DFT results

LAK gives LaScMn2O6 (P-3m1) (on the lattice of LuScMn2O6) a total magnetic moment per atom of 0.80 μB/atom.
PBE gives Pb4Se3S (#221) an average volume per atom of 29.4 A^3/atom.
PBEsol predicts that Sc2GaN3 (#164) (fixed Sc2InN3 cell) has a static dielectric constant κ of 94.2.
PBE+D3(BJ) gives PbZnI4 (#156) an electron effective mass of 0.46 mₑ.
PBEsol predicts that Sr3LaTaAl3O12 (#38) (ε = +1.6% along [100], all other strain components zero) has a DOS within ~0.4 eV of E_F of 0.253 states/eV per atom, an E(ε) − E(0) of 2.588 meV/atom and a uniaxial stress σ (positive in tension) of 4.772 GPa.
SevenNet-0+D3(BJ) (machine-learned potential) predicts that GeSi2N4 (#9) (uniaxial [100] strain of -0.8%) has an average volume per atom of 10.1 A^3/atom.
PBE gives Cs2PbPBr (#65) an E_f of -0.60 eV atom⁻¹.
When unstrained HfTiO4 (Pbcn) is measured, the density is 7.21 g/cm³. PBEsol predicts that HfTiO4 (#125) (-2.4% (001) biaxial strain) has a lattice parameter along the a axis of 4.907 Å, a c lattice constant of 4.921 Å, a density of 8.139 g/cm3, an average nearest-neighbor distance of 1.909 Å, a min. Ti–1NN distance of 1.863 Å and a longest Ti bond length in the first coordination shell of 1.863 Å.
Measurements on GaAs (F-43m) find a Poisson's ratio of 0.25, a microindentation hardness of 720 kgf/mm², a longitudinal speed of sound of 5150 m/s, a transverse speed of sound of 3.35 km/s (300 K) and a Debye temperature of 360 K (zinc blende, calorimetric). PBE gives ZB GaAs a ν_H of 0.229, a Vickers hardness (empirical model) of 6.118 GPa, a longitudinal wave speed c_L in a polycrystal of 4.770 km s⁻¹, a polycrystalline shear wave velocity of 2.829 km s⁻¹ and an elastic-constant Debye temperature T_D of 324.6 K.
r2SCAN gives HfZr3O8 (#115) (+0.75% (001) biaxial strain) a calculated band-gap energy of 4.49 eV.
PBE predicts that SnSi3C2Ge2 (#8) (uniaxial [100] strain of +1%) has an average volume per atom of 17.2 A^3/atom.
r2SCAN predicts that ZrPtS4 (#10) has a directionally averaged hole effective mass (harmonic mean) of 0.638 mₑ.
r2SCAN gives Ag5Ge2 (#166) (remark: doubtful: it includes the strain energy of another functional's geometry) an E_f of 0.19 eV atom⁻¹.
MEAM (force field) predicts that Co3Cu2 (#71) (uniaxial [100] strain of +1.6%) has an average volume per atom of 11.6 A^3/atom.
PBE predicts that Mo3P (#121) (+1% (001) biaxial strain) has a DOS within ~0.4 eV of E_F of 0.727 states/eV per atom, an E(ε) − E(0) of 3.589 meV/atom and a mean in-plane normal stress in the tension-positive convention of 4.028 GPa.
PBE predicts that TiO2 (#154) has a ΔE relative to P3121 of 1.21 meV/atom.
PBE predicts that CdAs (#225) has a bulk elastic modulus of 61 GPa.
PBE gives WMo3S8 (P-6m2) (remark: doubtful: it includes the strain energy of another functional's geometry) an E_f of -0.87 eV atom⁻¹.
GW (G0W0 from PBE) predicts that SnPbS4 (#156) has a calculated smallest direct gap of 1.103 eV.
PBE predicts that Ba2ScTaO6 (#123) has an electron effective mass of 0.46 mₑ.
EAM (force field) gives CuCo2Ni (#139) a C44 of 105.3 GPa, a ν_H of 0.320, a longitudinal wave speed c_L in a polycrystal of 5.412 km s⁻¹, a polycrystalline shear wave velocity of 2.782 km s⁻¹ and an elastic-constant Debye temperature T_D of 414.2 K.
In experiments on unstrained MnPS3 (monoclinic layered, antiferromagnetic, C2/m), the ordered moment is 4.43 μB (for Mn, neutron powder diffraction). LDA predicts that MnPS3 (C2/m) (-3% uniaxial strain along [100]) has a maximum local spin moment of 3.966 Bohr magnetons.
PBE+D3(BJ) predicts that InGaAl4Sb6 (P3m1) has an electron effective mass of 0.06 mₑ.
r2SCAN gives Ta2ReMoP4 (#156) a density of 10.63 g/cm3, an average nearest-neighbor distance of 2.471 Å, a lattice parameter along the a axis of 3.282 Å, a c lattice constant of 12.85 Å and a ⟨d⟩ from the Re site to its 6 NNs of 2.440 Å.
In experiments on ZnS (P63mc), the shear modulus is 33.3 GPa (single crystal), the Young's modulus is 87.3 GPa (single crystal), the C11 is 122 GPa (single crystal, ultrasonic), the C12 is 60 GPa (wurtzite (2H), single crystal, 298 K) and the C13 is 50.9 GPa. PBE gives wurtzite ZnS (#186) a Voigt–Reuss–Hill shear modulus of 32.66 GPa, an aggregate Young's modulus Y (VRH) of 84.85 GPa, a C11 of 116.4 GPa, a C12 of 52.42 GPa and a C13 of 39.62 GPa.
PBE predicts that TaNbV2O10 (#6) has an average volume per atom of 13.4 A^3/atom.
PBEsol gives La2PdNiGa4 (#38) an average volume per atom of 19.9 A^3/atom.
PBE0 predicts that SiSe2 (#152) has a calculated smallest direct gap of 3.207 eV.
In the lab, unstrained InGaP2 (alloy, F-43m) shows a band gap of 1.9 eV (295 K). HSE06@PBE predicts that InGaP2 (P3m1) (+1.5% shear strain between [11-20] and [1-100]) has a calculated smallest direct gap of 1.355 eV.
EAM (force field) gives CoAg2Cu (#25) (+1.5% (001) biaxial strain) an E(ε) − E(0) of 3.051 meV/atom and a mean in-plane normal stress in the tension-positive convention of 2.212 GPa.
PET-OMat-S (machine-learned potential) gives CoNiZnSn (P4mm) (-1.2% biaxial strain in the (001) plane) an average volume per atom of 13.8 A^3/atom.
PBEsol gives RbAgO (#139) (fixed CsAgO cell) (remark: doubtful) a directionally averaged hole effective mass (harmonic mean) of 4.086 mₑ.